Calculated properties

Calculations on rhombohedral AlGaO₃ [R3c, #161] ((112̄0) in-plane biaxial strain of +2%) with HSE06@PBE yield a calculated Eg of 5.38 eV. As measured, AlGaO3 (alloy, R-3c) has a band gap of 6.45 eV (film, XPS energy-loss onset).
Calculations on orthorhombic PbGeSi [Imma, #74] with RPBE yield a calculated Eg of 0.00 eV.
With WC, we obtain for NiAs-type molybdenum mononitride [P6₃/mmc, #194] (strained +6.75% in shear between [112̄0] and [0001]) a calculated Eg of 0.00 eV. Measurements on unstrained MoN (hexagonal, ordered, P63mc) find a band gap of 0 eV (a metal, no gap).
With PBEsol0, we obtain for trigonal Ge₃As₄ [P31c, #159] a calculated Eg of 0.69 eV.
Calculations on monoclinic HfPtSe₄ [P2/m, #10] with HSE06@PBE yield a calculated Eg of 0.46 eV.
Calculations on Al4BiAs2Sb [R3m] with r²SCAN+D4 yield a calculated Eg of 0.35 eV.
Calculations on cubic Yb (ytterbium) [Im3̄m, #229] with PBEsol+SOC yield a calculated Eg of 0.00 eV. As measured, Yb (phase not stated) has a band gap of 0 eV (a metal, no gap).
With GW (G0W0 from PBE), we obtain for hexagonal MoSSe [P6₃mc, #186] ((0001) biaxial strain, ε∥ = +2.4%, ε⊥ = 0) (remark: doubtful) a calculated Eg of 1.06 eV. Experimentally, MoSSe (Janus 1H monolayer, P3m1) has an optical gap of 1.75 eV (monolayer, 77 K, photoluminescence).
Calculations on orthorhombic Ag₂TeO₃ (silver tellurite) [Pma2, #28] with HSE06@PBE yield a calculated Eg of 2.42 eV.
With PBEsol, we obtain for 8H-zinc sulphide ((0001) in-plane biaxial strain of +2%) a calculated Eg of 1.90 eV. Experiment gives unstrained ZnS (8H, P63mc) a band gap of 3.83 eV.
Calculations on tetragonal HfGeSi₂O₈ [I4̄m2, #119] ((001) in-plane biaxial strain of -1.6%) with PBE0@PBE yield a calculated Eg of 3.79 eV.
With HSE06, we obtain for orthorhombic Ga₂PAs [Pmn2₁, #31] a calculated Eg of 2.07 eV. In experiments on Ga2PAs (alloy, F-43m), the band gap is 2.0 eV (300 K).
Calculations on monoclinic GaScSi₂O₇ [C2, #5] with r2SCAN yield a calculated Eg of 4.88 eV.
With LDA, we obtain for trigonal VWS₄ [P3̄m1, #164] a calculated Eg of 0.00 eV.
With optB88-vdW, we obtain for trigonal W₃NbS₂Se₆ [P3m1, #156] a calculated Eg of 0.00 eV.
Calculations on Ni3WO6 [R3] with PBEsol yield a calculated Eg of 0.45 eV.